Calculated properties

Task: estimate the PBEsol result for rhombohedral BiFeO3 in R3c.
Answer: V/N 12.1 Å³ per atom
In experiments on BiFeO3 (R3c), the volume is 12.46 Å³/atom (298 K, diffraction).

Task: estimate the HSE06 result for a sheet of PbO.
Answer: calculated direct band gap 3.665 eV

Q: What does SevenNet-l3i5 (machine-learned potential) give for ZrTaNb2N4 in P3m1 (+2.4% biaxial strain in the (0001) plane)?
A: The V/N is 11.4 Å³ per atom.

Q: What does vdW-DF-cx give for Ga2AlSb3 in Imm2 (+3% [100] uniaxial strain) (remark: without LO-TO splitting)?
A: The highest-frequency Γ mode without LO–TO splitting is 305 cm-1.

Q: What does LAK give for fluorite-type PbF2 ((111) biaxial strain, ε = -1.5%)?
A: The energy difference ΔE with respect to the unstrained lattice is 3.108 meV/atom and the mean in-plane normal stress in the tension-positive convention is -1.579 GPa.

Task: estimate the PBEsol result for VNb2CN2 in P-6m2.
Answer: average DOS within approximately ±0.2 eV of the Fermi level 0.414 states/eV per atom

Task: estimate the AM05 result for PdCoOS in R3m (+1.2% [0001] uniaxial strain).
Answer: V/N 12.6 Å³ per atom

Task: estimate the PBE result for orthorhombic PtGe (+1% [010] uniaxial strain).
Answer: V/N 16.9 Å³ per atom
When unstrained PtGe (Pnma) is measured, the volume is 16.08 Å³/atom (diffraction).

Q: What does EAM (force field) give for TiW3 in P2/m (-0.75% [001] uniaxial strain)?
A: The V/N is 16.3 Å³ per atom.

Q: What does AM05 give for PtAu in R-3m?
A: The V/N is 15.8 Å³ per atom.

Task: estimate the LDA result for Sn3Ge2 in R-3m.
Answer: formation energy from the elements 0.27 eV atom⁻¹

Task: estimate the PET-OMat-S+D3(BJ) (machine-learned potential) result for BaMg2P2 in P-3m1.
Answer: V/N 24.5 Å³ per atom

Q: What does PBE give for MgMnGe4 in I4/mcm?
A: The lattice constant a is 6.179 Å and the unit cell dimension c is 10.67 Å.

Task: estimate the r2SCAN result for chalcopyrite ZnSnAs2.
Answer: Voigt–Reuss–Hill shear modulus 36.30 GPa, Young's modulus (Voigt–Reuss–Hill average) 91.28 GPa, elastic modulus C11 94.29 GPa, elastic modulus C12 46.82 GPa and elastic modulus C13 46.30 GPa
As measured, it has a Young's modulus of 98 GPa.

Q: What does r2SCAN+rVV10 give for Ni3Cd3Te4 in Pm?
A: The average DOS within approximately ±0.2 eV of the Fermi level is 0.453 states/eV per atom.

Task: estimate the GW (G₀W₀@PBE) result for Ti2N2ClBr in Pmm2.
Answer: calculated direct band gap 1.483 eV

Q: What does CHGNet 0.3.0 (machine-learned potential) give for rock salt ZnS (remark: without LO-TO splitting)?
A: The highest-frequency Γ mode without LO–TO splitting is 41 cm-1.
As measured, ZnS (F-43m) has a highest zone-centre phonon of 277 cm⁻¹ (Raman scattering at room temperature).

Task: estimate the rSCAN result for Cu2NiSn in Fm-3m.
Answer: average DOS within approximately ±0.2 eV of the Fermi level 0.399 states/eV per atom and average Fermi velocity 8.001 10⁵ m/s

Q: What does vdW-DF2 give for Co2NiSi6 in I4/mmm?
A: The average DOS within approximately ±0.2 eV of the Fermi level is 0.311 states/eV per atom.

Q: What does MS2 give for HfS2 in P-3m1 (keeping the HfSe2 lattice)?
A: The calculated direct band gap is 2.158 eV.

Q: What does r2SCAN give for a sheet of BiInSe3 (remark: doubtful)?
A: The electron affinity (EA) is 4.95 eV.

Task: estimate the r2SCAN result for InGa2SbBi2 in P3m1 ((0001) biaxial strain, ε = +0.75%).
Answer: (0001) out-of-plane strain -0.433 %

Task: estimate the LDA result for Pb4SSe2Te in R3m (remark: doubtful: it includes the strain energy of another functional's geometry).
Answer: formation energy from the elements -0.45 eV atom⁻¹

Task: estimate the RPBE result for OsTcO6 in P4/mmm (16 GPa).
Answer: V/N 12.7 Å³ per atom

Task: estimate the PBE result for CuNi2AuSn2 in P-3m1.
Answer: V/N 15.8 Å³ per atom

Task: estimate the PW91 result for RhIrO4 in Cmmm ((100) biaxial strain, ε = -1%).
Answer: V/N 10.6 Å³ per atom

Task: estimate the MACE-MPA-0 (machine-learned potential) result for BaHfAl4 in F-43m.
Answer: bulk modulus B0 75 GPa

Task: estimate the r2SCAN result for Sr2Mn2ZnAs3 in I4mm (remark: not the ground state).
Answer: net spin moment 0.81 μB per atom

Q: What does PBE give for CdHgTe2 in P3m1 (+1.2% [1-100] uniaxial strain)?
A: The energy difference ΔE with respect to the unstrained lattice is 0.465 meV/atom and the uniaxial normal stress (compression negative) is 0.411 GPa.

Task: estimate the PBE result for Na3Nd3CoP4 in P6_3mc.
Answer: formation energy from the elements -0.82 eV atom⁻¹

Q: What does LDA give for a sheet of InGaS2 (remark: doubtful)?
A: The electron affinity (EA) is 4.69 eV.

Task: estimate the r2SCAN result for V2O5 in I4/mmm.
Answer: ρ 2.845 g/cc, average distance from each atom to its closest neighbor 1.775 Å, lattice constant a 4.933 Å, unit cell dimension c 8.725 Å and V-site bond length averaged over the 5 nearest neighbours 1.787 Å
When V2O5 (orthorhombic, Pmmn) is measured, the density is 3.35 g/cm³.